Computed values

AsK2SbSn2 (P3m1, No. 156) (+2% uniaxial strain along [1-100]) was studied in PBE, where its V/N equals 36 A^3/atom. LiZrNbCo (Pmm2) was studied in r²SCAN, where its V/N equals 16 A^3/atom. δ-NTi (-1% uniaxial strain along [001]) was studied in MEAM (force field), where its V/N equals 9 A^3/atom. In the lab, unstrained NTi (Fm-3m) shows a volume of 9.51 Å³/atom (diffraction). Within PBE, FRb (P6_3/mmc, No. 194) is found to have a V/N of 29 A^3/atom. As measured, FRb (Fm-3m) has a volume of 22.43 Å³/atom (diffraction). Cd3HgS4 (P3m1, No. 156) (-2% uniaxial strain along [11-20]) was studied in PBEsol, where its V/N equals 25 A^3/atom. Within PET-OMAD-S+D3(BJ) (machine-learned potential), HgIn2S4 (P-42m) is found to have a V/N of 24 A^3/atom. In the lab, HgIn2S4 (Fd-3m) shows a volume of 22.57 Å³/atom (diffraction). cubic Laves phase Zn2Zr (-2% uniaxial strain along [001]) was studied in PET-OMat-S (machine-learned potential), where its V/N equals 17 A^3/atom. When unstrained Zn2Zr (Fd-3m) is measured, the volume is 16.86 Å³/atom (diffraction). Within PET-MAD-S 1.6 (machine-learned potential), O7Sc2SiTi (Cm, No. 8) (-2.4% biaxial strain in the (001) plane) is found to have a V/N of 12 A^3/atom. Within PBEsol, fluorite-type F2Mg is found to have a V/N of 10 A^3/atom. Experiment gives F2Mg (P42/mnm) a volume of 10.88 Å³/atom (diffraction). Within PBE, Al2AsGaSb2 (P3m1, No. 156) is found to have a V/N of 28 A^3/atom. BaClF (P4/nmm, No. 129) was studied in PET-OMat-S (machine-learned potential), where its V/N equals 24 A^3/atom. As measured, it has a volume of 23.56 Å³/atom (diffraction). Cu3Mg (P-3m1) (at 2 GPa) was studied in LDA, where its V/N equals 12 A^3/atom. Ca2Mg4AsBi3 (Cm) (-2.4% uniaxial strain along [001]) was studied in MACE-MPA-0 (machine-learned potential), where its V/N equals 29 A^3/atom. Within r²SCAN, AuLiSnZn (F-43m, No. 216) is found to have a V/N of 17 A^3/atom. AgLiPd2 (Fm-3m, No. 225) was studied in PBE, where its V/N equals 16 A^3/atom. MoN2 (P63/mmc) was studied in r²SCAN, where its V/N equals 9 A^3/atom. Within r²SCAN, CdZn2OTe2 (Cm) is found to have a V/N of 23 A^3/atom. CsCl-type AgLa was studied in PET-MAD-S 1.6 (machine-learned potential), where its V/N equals 27 A^3/atom. Experiment gives it a volume of 26.58 Å³/atom (diffraction). FeMn2Ni (P4/mmm, No. 123) (-2.25% uniaxial strain along [110]) was studied in MEAM (force field), where its V/N equals 12 A^3/atom. Within MACE-MPA-0+D3(BJ) (machine-learned potential), BaBiNaO6Zr (P4_2/mmc, No. 131) is found to have a V/N of 15 A^3/atom. Within GFN1-xTB (tight binding), beta-N4Si3 (+0.5% biaxial strain in the (0001) plane) is found to have a V/N of 11 A^3/atom. In experiments on unstrained N4Si3 (P63/m), the volume is 10.39 Å³/atom (200 K, diffraction). alpha-Cr was studied in PBE (remark: doubtful), where its V/N equals 12 A^3/atom. In experiments on it, the volume is 11.99 Å³/atom (diffraction). BaHfO2S (P4/mmm, No. 123) was studied in PBEsol, where its V/N equals 18 A^3/atom. Within PET-OMAD-S (machine-learned potential), HfSi2Ti (Cmmm, No. 65) is found to have a V/N of 16 A^3/atom.